1T-TiSe2 (P-3m1), +1.6% biaxial strain in the (0001) plane
functional: rev-vdW-DF2
volume per atom: 21.9 Å³ per atom
experiment: unstrained TiSe2 (P-3m1): volume = 21.80 Å³/atom (diffraction)

Pb<sub>4</sub>C<sub>3</sub>Ge (P3m1, #156)
functional: LDA
average DOS within approximately ±0.2 eV of the Fermi level: 0.299 states/eV per atom

K<sub>2</sub>TaNbO<sub>6</sub> (Fm-3m, #225), -0.8% biaxial strain in the (001) plane
functional: PBE
theoretical smallest valence-to-conduction band gap at the same k-point: 1.805 eV

Ni (Im-3m)
functional: r2SCAN
volume per atom: 10.6 Å³ per atom
experiment: Ni (Fm-3m): volume = 10.94 Å³/atom (293 K, diffraction)

In2BN2As (Imm2)
functional: SCAN
remark: doubtful: it includes the strain energy of another functional's geometry
ΔH<sub>f</sub>: -0.16 eV atom⁻¹

CoCdH3 (Cmcm), at 4 GPa
functional: optB88-vdW
average DOS within approximately ±0.2 eV of the Fermi level: 0.152 states/eV per atom

Al<sub>3</sub>PAs<sub>2</sub> (P3m1, #156)
functional: PET-MAD-S 1.6 (machine-learned potential)
arithmetic mean of the Voigt and Reuss shear moduli: 42.04 GPa
modulus of elasticity (Hill average): 105.4 GPa
elastic constant C<sub>11</sub>: 135.8 GPa
elastic constant C<sub>12</sub>: 43.41 GPa
elastic constant C<sub>13</sub>: 34.63 GPa
elastic constant C<sub>33</sub>: 145.5 GPa

ilmenite-type zinc metastannate (R-3, #148)
functional: PET-OMat-S (machine-learned potential)
elastic constant C<sub>44</sub>: 19.26 GPa

BaMg2Bi2 (P-3m1), on the lattice of BaMg2Sb2
functional: PBE
arithmetic mean of the Voigt and Reuss shear moduli: 22.87 GPa
modulus of elasticity (Hill average): 57.77 GPa
elastic constant C<sub>11</sub>: 72.23 GPa
elastic constant C<sub>12</sub>: 26.23 GPa
elastic constant C<sub>13</sub>: 25.64 GPa

Cs<sub>2</sub>ZnSeSO<sub>6</sub> (R-3m, #166)
functional: MACE-MPA-0 (machine-learned potential)
volume per atom: 18.3 Å³ per atom

hexagonal perovskite rubidium nickel chloride
functional: B3LYP
magnetic moment per atom: 0.40 Bohr magnetons per atom

Y<sub>2</sub>FeO<sub>4</sub> (I4/mmm, #139), at 4 GPa
functional: PW91
theoretical energy gap: 0.00 eV

Ag<sub>2</sub>CuIn (P3m1, #156)
functional: LDA
average DOS within approximately ±0.4 eV of the Fermi level: 0.306 states/eV per atom

Hf<sub>2</sub>Zr<sub>2</sub>GeO<sub>10</sub> (R-3m, #166)
functional: MACE-MPA-0 (machine-learned potential)
lowest optical phonon frequency at Γ (imaginary shown as negative): -121.7 cm⁻¹

B2 CoFe
functional: LDA
average DOS within approximately ±0.2 eV of the Fermi level: 0.849 states/eV per atom
mean carrier speed at the Fermi energy: 3.388 10⁵ m/s
electron spin polarization in an energy window around E<sub>F</sub>: -62.11 %
highest spin moment of any atom: 2.626 Bohr magnetons
experiment: ordered moment = 2.9 μB (for Fe)

Rb<sub>5</sub>AuSe<sub>3</sub> (P-62m, #189)
functional: r²SCAN+D3(BJ)
remark: doubtful
directionally averaged hole effective mass (harmonic mean): 2.756 m_0

ordered Sn<sub>0.5</sub>Ge<sub>0.5</sub> (Pmma, #51), +2.25% shear strain between [100] and [010]
functional: r2SCAN
lowest optical phonon frequency at Γ (imaginary shown as negative): 53.51 cm⁻¹

W4Se3Te5 (Pm), +1.5% biaxial strain in the (001) plane
functional: r²SCAN+D3(BJ)
average DOS within approximately ±0.4 eV of the Fermi level: 0.232 states/eV per atom
E<sub>strained</sub> − E<sub>unstrained</sub>: 6.457 meV atom⁻¹
average of the two in-plane principal stresses (tension taken as positive): 2.811 GPa

GaAlO<sub>3</sub> (R3c, #161), -1% uniaxial strain along [0001]
functional: PBE
remark: doubtful
mean transverse normal strain: 0.202 %

BaSrMg<sub>4</sub>Sb<sub>4</sub> (P-3m1, #164), on the lattice of BaSrMg4Bi4
functional: PET-MAD-S 1.6 (machine-learned potential)
lowest optical phonon frequency at Γ (imaginary shown as negative): 42.57 cm⁻¹

ordered Mg<sub>0.75</sub>Zn<sub>0.25</sub>F<sub>2</sub> (Pmmm, #47)
functional: LDA
lowest optical phonon frequency at Γ (imaginary shown as negative): 63.90 cm⁻¹

Cs<sub>2</sub>NaCrF<sub>6</sub> (Fm-3m, #225)
functional: PBE
volume per atom: 17.2 Å³ per atom
experiment: Cs2NaCrF6 (R-3m): volume = 16.88 Å³/atom (diffraction)

Pb<sub>2</sub>HfZrO<sub>6</sub> (P4mm, #99), +1% biaxial strain in the (100) plane
functional: PBE
theoretical energy gap: 2.12 eV

Pb<sub>2</sub>ZrTiO<sub>6</sub> (PZT 50/50) (P4mm, #99), -2% biaxial strain in the (001) plane
functional: PBEsol
out-of-plane strain ε<sub>⊥</sub> for the (001) orientation: 4.477 %

ordered Ba0.5Sr0.5HfO3 (Amm2)
functional: WC
remark: doubtful
directionally averaged hole effective mass (harmonic mean): 1.201 m_0

AlGaPAs (Pmc2<sub>1</sub>, #26), +3.6% shear strain between [001] and [010]
functional: PBEsol
directionally averaged hole effective mass (harmonic mean): 0.259 m_0
E<sub>strained</sub> − E<sub>unstrained</sub>: 3.078 meV atom⁻¹
τ<sub>shear</sub>: 1.272 GPa

WAsBr (P-6m2, #187)
functional: PBEsol
remark: doubtful: it includes the strain energy of another functional's geometry
ΔH<sub>f</sub>: 0.17 eV atom⁻¹

LaYAl2O6 (R32), -1.5% biaxial strain in the (0001) plane, other dimensions held
functional: PBE
directionally averaged hole effective mass (harmonic mean): 1.664 m_0
E<sub>strained</sub> − E<sub>unstrained</sub>: 8.012 meV atom⁻¹
average of the two in-plane principal stresses (tension taken as positive): -7.758 GPa

CaAl<sub>2</sub>ZrO<sub>6</sub> (R32, #155), at 3 GPa
functional: HSE06@PBE
theoretical energy gap: 5.72 eV

Bi<sub>2</sub>FeAlO<sub>6</sub> (R3, #146), +2.25% shear strain between [1-100] and [0001]
functional: SCAN
magnetic moment per atom: 0.50 Bohr magnetons per atom

Si<sub>3</sub>GeSn<sub>2</sub> (I-4m2, #119), +2.25% shear strain between [001] and [110]
functional: PBEsol
E<sub>strained</sub> − E<sub>unstrained</sub>: 2.042 meV atom⁻¹
τ<sub>shear</sub>: 1.175 GPa

PtNi<sub>3</sub> (Pmmm, #47)
functional: WC
magnetic moment per atom: 0.58 Bohr magnetons per atom
experiment: Ni0.75Pt0.25 (alloy): saturation moment per atom = 0.44 μB